Calculated properties

Al1 Ti1 Zn1 (P-6m2, hexagonal) by HSE06 → elastic Debye temperature 555.5 K
HfZrTi2N4 (Cmmm) by TM → density of states within about 0.2 eV of the Fermi level 0.425 states/eV per atom
ordered YSc0.5In0.5N2 (Cmmm, orthorhombic), -2% uniaxial strain along [010] by SevenNet-l3i5 (machine-learned potential) → volume 14 Å³ per atom
La1 Ni2 P2 (I4/mmm, tetragonal) by PET-OMAD-S (machine-learned potential) → elastic constant C44 83.51 GPa, Poisson's ratio (Hill average) 0.263, longitudinal speed of sound in a polycrystal 5.440 km/s, transverse speed of sound in a polycrystal 3.087 km/s, elastic Debye temperature 415.0 K; vs expt.: Debye temperature = 426 K (ThCr2Si2-type body-centred tetragonal, ceramic, calorimetric, low-temperature heat capacity)
SnB2O3H2 (P31m) by SevenNet-l3i5 (machine-learned potential) (remark: doubtful: it includes the strain energy of another functional's geometry) → formation energy -1.4 eV per atom
C1 Hf3 N3 Ti1 (Amm2, orthorhombic) by HISS+SOC → volume 11 Å³ per atom
β-PbO2 (P42/mnm) by LDA (remark: without LO-TO splitting) → highest zone-center phonon 641 cm⁻¹; vs expt.: highest zone-centre phonon = 653 cm⁻¹ (Raman)
hexagonal InGaO3 (P63/mmc), -0.75% uniaxial strain along [11-20] by PBEsol → lowest optical phonon at the zone centre (negative if imaginary) 82.22 cm⁻¹, mean electronic relative permittivity 4.595, long-wavelength refractive index (mean over directions) 2.143
Pt1 S1 Se1 (C2/m, monoclinic) by r2SCAN+rVV10 → calculated band gap 0.8 eV
Fr2CuAgO4 (Amm2) by PBEsol → formation energy -0.8 eV per atom
Ge1 O2 (Ama2, orthorhombic) by HSE06 → calculated band gap 5.7 eV; vs expt.: Ge1 O2 (amorphous): optical gap = 5.63 eV
Ca1 Hf1 N2 (P4/nmm, tetragonal) by DSH → calculated smallest direct gap 3.201 eV
Ag1 Pt2 Ta1 (I4/mmm, tetragonal) by PBEsol → phonon-limited resistivity at 300 K 28 μΩ cm
Nb2Ru (P-3m1), at 6 GPa by PET-OMAD-S (machine-learned potential) (remark: without LO-TO splitting) → highest zone-center phonon 246 cm⁻¹
H6 Ir1 K1 Li1 Rb1 (F-43m, cubic) by r2SCAN+SOC → electron effective mass 0.51 electron masses
Pt3 S3 Se2 Te1 (Cm, monoclinic) by HSE06+D3(BJ) → formation energy -0.5 eV per atom
HgCdSSe (Pmm2) by PBEsol → volume 27 Å³ per atom
Zr2TiPd3Zn6 (Imm2) by HSE06 → volume 16 Å³ per atom
Ag1 Zn2 Zr3 (P4/mmm, tetragonal), +1.6% biaxial strain in the (001) plane, other dimensions held by HSE06 → calculated band gap 0.0 eV
Na1 P1 Pt1 S4 (I4/mcm, tetragonal), at 1.5 GPa by HSE06 → calculated band gap 2.5 eV
Al2 In1 P2 Sb1 (I-4m2, tetragonal), at 2 GPa by r2SCAN (remark: without LO-TO splitting) → highest zone-center phonon 415 cm⁻¹
Hg1 Nb1 Rh2 (I4/mmm, tetragonal), -2% biaxial strain in the (001) plane by SevenNet-l3i5 (machine-learned potential) → energy relative to the unstrained cell 2.630 meV/atom, mean in-plane stress, positive in tension -1.514 GPa
Zn6ZrO8 (Fm-3m) by PBEsol → formation energy -1.7 eV per atom
CaNbO3 (Imma) by HSE06 → density of states within about 0.4 eV of the Fermi level 0.274 states/eV per atom